First-principles data

Within DFT-LDA, PdRhVW in No. 47 is found to have a V/N of 13.7 Å3/atom.
Ge₇Sb in No. 160 was studied in DFT (PBEsol), where its V/N equals 20.1 Å3/atom.
IrPt2 in I4/mmm was studied in r2SCAN meta-GGA, where its V/N equals 14.9 Å3/atom.
In3Se2S2 in C2/m was studied in HSE06 hybrid DFT, where its V/N equals 24.0 Å3/atom.
Within SevenNet-l3i5 (machine-learned potential), BaSnF6 in R-3m is found to have a V/N of 15.9 Å3/atom.
Within DFT (PBEsol), ThO2 in Fm-3m (at 3 GPa) is found to have a V/N of 14.1 Å3/atom. Measurements on ThO2 (Fm-3m) at ambient pressure find a volume of 14.57 Å³/atom (diffraction).
NbV₄ in No. 166 (external pressure of 12 GPa) was studied in rev-vdW-DF2, where its V/N equals 13.5 Å3/atom.
Al₂KO₄Rb in No. 82 was studied in MS1, where its V/N equals 15.3 Å3/atom.
AsK₂Mg₂Sb in No. 99 was studied in r2SCAN meta-GGA, where its V/N equals 29.3 Å3/atom.
As₃Cd₂GePSi in No. 1 was studied in PET-OMAD-S (machine-learned potential), where its V/N equals 23.6 Å3/atom.
Within r2SCAN meta-GGA, CoGeTi in No. 189 (remark: doubtful) is found to have a V/N of 13.5 Å3/atom.
Within MACE-MPA-0 (machine-learned potential), Al5As3Sb2 in R3m is found to have a V/N of 25.7 Å3/atom.
Within r2SCAN+rVV10, Sn3Ge in Fm-3m is found to have a V/N of 24.4 Å3/atom.
AsBaHgNa in No. 216 was studied in PET-OMAD-S (machine-learned potential), where its V/N equals 28.1 Å3/atom.
Within SevenNet-0 (machine-learned potential), GeIn₂Ni₃ in No. 191 is found to have a V/N of 16.5 Å3/atom.
KRb2TlCl6 in R-3 was studied in WC, where its V/N equals 31.7 Å3/atom.
In4AlAs4Sb in R3m was studied in vdW-DF3-opt1, where its V/N equals 28.6 Å3/atom.
MgSnP2 in I-42d was studied in SevenNet-l3i5 (machine-learned potential), where its V/N equals 25.5 Å3/atom.
Within PET-OMat-S (machine-learned potential), N₃Ta₄ in No. 139 (uniaxially strained by +2.4% along [001]) is found to have a V/N of 12.2 Å3/atom.
Within DFT-LDA, In₂Te₅ in No. 87 is found to have a V/N of 31.7 Å3/atom. When In2Te5 (C2/c) is measured, the volume is 35.19 Å³/atom (diffraction).
GaV in No. 63 (+1.5% (001) biaxial strain) was studied in DFT (PBEsol), where its V/N equals 13.9 Å3/atom.
ordered In₀.₂₅Ga₀.₇₅N in No. 38 (+2% (001) biaxial strain) was studied in r2SCAN meta-GGA, where its V/N equals 12.7 Å3/atom.
Within DFT-LDA, Al₂Na₂Po₃Te in No. 42 is found to have a V/N of 29.3 Å3/atom.
infinite-layer CuO₂Sr in No. 123 (uniaxially strained by +3.6% along [110]) was studied in r2SCAN meta-GGA, where its V/N equals 13.4 Å3/atom.
Within GFN1-xTB (tight binding), ZrS3 in P21/m (-3% uniaxial strain along [010]) (remark: doubtful: it relaxed to a cell whose proportions differ from the given one's by over 8%) is found to have a V/N of 18.8 Å3/atom.
O₉Se₄ in No. 148 (-1% (0001) biaxial strain) was studied in vdW-DF3-opt1, where its V/N equals 12.2 Å3/atom.
Within r2SCAN meta-GGA, GaIr₂Sc₃ in No. 123 is found to have a V/N of 17.2 Å3/atom.
SrV2O6 in C2/m was studied in r2SCAN meta-GGA, where its V/N equals 13.1 Å3/atom. Measurements on SrV2O6 (Pnma) find a volume of 12.49 Å³/atom (diffraction).
GaScInN3 in Imm2 was studied in mBEEF, where its V/N equals 11.3 Å3/atom.
Al2Pt in I4/mcm was studied in PET-OMat-S (machine-learned potential), where its V/N equals 16.4 Å3/atom. As measured, Al2Pt (Fm-3m) has a volume of 17.20 Å³/atom (diffraction).
Within PET-OMat-S (machine-learned potential), CuNiP₂ in No. 164 is found to have a V/N of 13.5 Å3/atom.
Within r2SCAN meta-GGA, B₂Eu in No. 139 (remark: not the ground state) is found to have a V/N of 17.1 Å3/atom.